When LuNbSe4 (space group P-6m2) is calculated with PBE+D3(BJ), the volume per atom is 23.3 Å3/atom.
When CuPt-type Ga2AsSb is calculated with PBE+D3 (remark: without LO-TO splitting), the ω_max(Γ) is 248 cm-1.
When MgZn5S6 (space group No. 146) is calculated with MACE-MPA-0 (machine-learned potential), the volume per atom is 20.7 Å3/atom.
We ran DFT (r2SCAN) on BaCuP (space group P63/mmc) (+0.5% uniaxial strain along [0001]) and found that its DOS near EF (about ±0.2 eV) is 0.176 states/eV per atom.
When TiRuBi (space group No. 189) (pressurized to 2 GPa) is calculated with DFT (PBEsol), the volume per atom is 18.2 Å3/atom.
We ran DFT (PBEsol) on WSMoO9 (space group P2/m) and found that its volume per atom is 13.0 Å3/atom.
We ran hybrid DFT (HSE06) on Hf3ZrSe5Te3 (space group Pm) (-1.5% biaxial strain in the (001) plane) and found that its calculated energy gap is 0.00 eV.
When Be3Cd4SeTe6 (space group Cm) is calculated with PET-MAD-S 1.6 (machine-learned potential), the modulus of rigidity (Hill average) is 20.89 GPa and the aggregate Young's modulus Y (VRH) is 54.32 GPa.
We ran revPBE on Sc2AlN3 (space group No. 8) and found that its harmonic average of the effective mass of holes over crystal directions is 0.436 mₑ.
We ran PBE+U on Cs4Rb2Mn2O5 (space group No. 12) and found that its E_f is -1.48 eV atom⁻¹.
We ran PET-OMAD-S (machine-learned potential) on zinc-blende CdS (space group F-43m) (+3% uniaxial strain along [001], other dimensions held) and found that its energy relative to the unstrained structure is 5.024 meV per atom and its tension-positive uniaxial stress is 2.134 GPa.
We ran GW (G₀W₀@PBE) on GaAlO3 (space group No. 155) (biaxially strained by -3.6% in the (10-10) plane) and found that its calculated Eg^dir is 6.310 eV. Experiment gives GaAlO3 (alloy, R-3c) a band gap of 6.45 eV (film, XPS energy-loss onset).